GGA-PBEsol predicts that Sc3S2 (R-3m, #166) has a volume of 18.9 Å³/atom. LDA gives CdAsS2Br (C2/m, #12) a volume of 21.8 Å³/atom. SevenNet-0 (machine-learned potential) predicts that Ti3TaNi2 (Fmm2, #42) has a volume of 15.0 Å³/atom. PET-OMat-S (machine-learned potential) predicts that CoCuPt8 (Cmmm) has a volume of 14.8 Å³/atom. GGA-PBEsol predicts that Ca2La4Sn2PN (I4/mmm) has a volume of 28.1 Å³/atom. LDA predicts that CsCaP (P4/nmm, #129) (at p = 8 GPa) has a volume of 26.4 Å³/atom. r²SCAN gives wurtzite ZnS (P63mc) (-1.2% uniaxial strain along [11-20]) a volume of 19.5 Å³/atom. As measured, unstrained ZnS (P63mc) has a volume of 19.81 Å³/atom (diffraction). r²SCAN predicts that Hg2Zn2STe3 (Pm, #6) has a volume of 29.5 Å³/atom.